DFT results

| crystal | space group | system | theory | remark | result | measured |
|---|---|---|---|---|---|---|
| Ti₅GeSi₂ | I4/mcm | - | r²SCAN | - | modulus of rigidity 90 GPa; Young's modulus E 222 GPa | - |
| Mo₁₇NiN₃₆ | R3m | - | r²SCAN | - | modulus of rigidity 200 GPa; Young's modulus E 501 GPa | - |
| alpha-CoV2O6 | C2/m | - | r2SCAN+U | the magnetic order is undecided | net magnetic moment μ 0.00 μB per atom | saturation moment per atom 0.5 μB (powder, in a saturating field, 2 K, SQUID-VSM) |
| HfTeSe | P3m1 | - | optB86b-vdW | - | theoretical band gap 0.00 eV | - |
| NbCuTl₂S₄ | Fddd | neutral point defect v_S | r²SCAN | - | ΔM_tot per vacancy 0.00 Bohr magnetons | - |
| Hf₂N | P4₂/mnm | - | r2SCAN+rVV10 | - | formation energy per atom -1.41 eV/atom | - |
| D022 Al₃Nb | - | - | r²SCAN | - | density 4.58 g/cm³; cohesive energy (E_coh) 4.78 eV/atom; density of states at the Fermi level 0.132 per eV per atom | Al3Nb (DO22, I4/mmm): density 4.5 g/cm³ (approximate) |
| Ru3Ir5 | I-4m2 | (116) surface | r²SCAN | - | work function φ 5.15 eV | - |
| tetragonal Ni₁₂P₅ | - | - | r²SCAN | - | net magnetic moment μ 0.00 μB per atom | - |
| MgBaO₂ | Pnma | - | r²SCAN | - | net magnetic moment μ 0.00 μB per atom | - |
| CoSrLi₂O₄ | I-42m | - | r²SCAN | - | density 3.97 g/cm³; decomposition energy (negative if stable) 43 meV/atom; cohesive energy (E_coh) 4.64 eV/atom | - |
| T′-La2PdO4 | I4/mmm | (103) surface | r²SCAN | on (103), with the saddle 0.25 eV below the gas | dissociative adsorption barrier of gas-phase H₂ (r2SCAN) 0 eV | - |